Computed values

Task: estimate the GGA-PBEsol result for HfZr$_2$N$_3$ (P$\bar{3}$m1).
Answer: average volume per atom 11.7 Å3/atom

Q: What does GGA-PBE give for CuNiSe$_2$S$_2$ (P2/m)?
A: The average volume per atom is 17.7 Å3/atom.

Task: estimate the GGA-PBE result for NiO (P4$_2$/mmc) (+2% [100] uniaxial strain).
Answer: average volume per atom 10.1 Å3/atom
In the lab, unstrained NiO (Fm-3m) shows a volume of 9.12 Å³/atom (diffraction).

Task: estimate the r²SCAN result for AlTi$_4$C$_2$As (P$\bar{6}$m2) (+2% [1$\bar{1}$00] uniaxial strain).
Answer: average volume per atom 13.7 Å3/atom

Task: estimate the MACE-MPA-0 (machine-learned potential) result for Li2TaNbO6 (P4/m) (at 4 GPa).
Answer: average volume per atom 11.4 Å3/atom

Task: estimate the CHGNet 0.3.0 (machine-learned potential) result for Al3PN2 (Cmc21) (-3% uniaxial strain along [001]).
Answer: average volume per atom 13.1 Å3/atom

Q: What does CHGNet 0.3.0 (machine-learned potential) give for NiRhCo$_2$P$_2$ (P$\bar{6}$2m) (at p = 15 GPa) (remark: doubtful: it relaxed to a cell whose proportions differ from the given one's by over 8%)?
A: The average volume per atom is 10.9 Å3/atom.

Task: estimate the EAM (force field) result for Fe5Co2 (Fmmm) (+2.4% biaxial strain in the (001) plane).
Answer: average volume per atom 11.9 Å3/atom

Q: What does DFT-LDA give for MoCrO$_6$ (P4/mmm) (at p = 7.5 GPa) (remark: doubtful)?
A: The average volume per atom is 12.1 Å3/atom.

Q: What does GGA-PBEsol give for cubic perovskite MoPbO$_3$ (at p = 2 GPa)?
A: The average volume per atom is 12.4 Å3/atom.

Task: estimate the SevenNet-0 (machine-learned potential) result for Sr2NI (R-3m).
Answer: average volume per atom 27.6 Å3/atom
As measured, it has a volume of 26.83 Å³/atom (diffraction).

Task: estimate the GFN1-xTB (tight binding) result for AlGa$_3$N$_4$ (Pm) (under biaxial strain of -1.5% in the (001) plane).
Answer: average volume per atom 12.5 Å3/atom

Q: What does rigid-ion Morse (force field) give for BaCaTi2O6 (P4/mmm) (-1.6% uniaxial strain along [110])?
A: The average volume per atom is 12.0 Å3/atom.

Task: estimate the GGA-PBEsol result for TaBiBa$_2$O$_6$ (C2/m) (under biaxial strain of -0.5% in the (100) plane).
Answer: average volume per atom 15.6 Å3/atom

Q: What does GGA-PBEsol give for In$_5$CdLi$_6$ (P3m1) (under biaxial strain of -0.8% in the (0001) plane)?
A: The average volume per atom is 18.6 Å3/atom.

Q: What does rev-vdW-DF2 give for Mg3GeO4 (Cm) (+3% biaxial strain in the (010) plane)?
A: The average volume per atom is 11.4 Å3/atom.

Task: estimate the GGA-PBEsol result for cubic PbCsF$_3$.
Answer: average volume per atom 22.2 Å3/atom
When PbCsF3 (Pm-3m) is measured, the volume is 21.77 Å³/atom (diffraction).

Q: What does GGA-PBE give for BaSr2Zr3O9 (P-3m1)?
A: The average volume per atom is 14.7 Å3/atom.

Q: What does SevenNet-0 (machine-learned potential) give for TiZrSr$_2$O$_6$ (P4/mbm)?
A: The average volume per atom is 13.3 Å3/atom.

Q: What does PET-MAD-S 1.6 (machine-learned potential) give for Ti2Ni (Fd-3m) (-1.2% uniaxial strain along [001])?
A: The average volume per atom is 14.8 Å3/atom.
In the lab, unstrained Ti2Ni (Fd-3m) shows a volume of 15.11 Å³/atom (diffraction).

Q: What does DFT-LDA give for Nb$_3$TaN$_4$ (P3m1) (at p = 6 GPa)?
A: The average volume per atom is 10.3 Å3/atom.

Task: estimate the GGA-PBEsol result for Al$_2$NiTa (I4/mmm) (at p = 3 GPa).
Answer: average volume per atom 14.2 Å3/atom

Task: estimate the MACE-MPA-0 (machine-learned potential) result for NiCoGeSi (Pmc2$_1$).
Answer: average volume per atom 12.6 Å3/atom

Q: What does GGA-PBEsol give for InAgAu$_2$ (P3m1)?
A: The average volume per atom is 18.2 Å3/atom.

Task: estimate the RPBE result for GeSiO$_4$ (Cmmm).
Answer: average volume per atom 9.1 Å3/atom

Task: estimate the GGA-PBEsol result for PbNaLi$_2$ (Fm$\bar{3}$m).
Answer: average volume per atom 20.9 Å3/atom

Task: estimate the PBE+U result for Co$_2$LiNaO$_3$ (P2$_1$2$_1$2$_1$).
Answer: average volume per atom 11.8 Å3/atom

Task: estimate the SCAN result for MgZnTe2 (P-4m2).
Answer: average volume per atom 30.9 Å3/atom

Q: What does SevenNet-l3i5 (machine-learned potential) give for rock salt HgTe (Fm$\bar{3}$m)?
A: The average volume per atom is 29.1 Å3/atom.
In the lab, HgTe (F-43m) shows a volume of 33.50 Å³/atom (diffraction).

Task: estimate the GGA-PBEsol result for Hf2Sn2SeS7 (P1) (+1% biaxial strain in the (001) plane).
Answer: average volume per atom 20.4 Å3/atom

Q: What does DFT-LDA give for In$_4$P$_2$NSb (R3m)?
A: The average volume per atom is 24.3 Å3/atom.

Task: estimate the CHGNet 0.3.0 (machine-learned potential) result for MnBaSb$_2$ (I4/mmm) (under biaxial strain of -2.4% in the (100) plane).
Answer: average volume per atom 29.9 Å3/atom
In the lab, unstrained MnBaSb2 (I4/mmm) shows a volume of 31.22 Å³/atom (diffraction).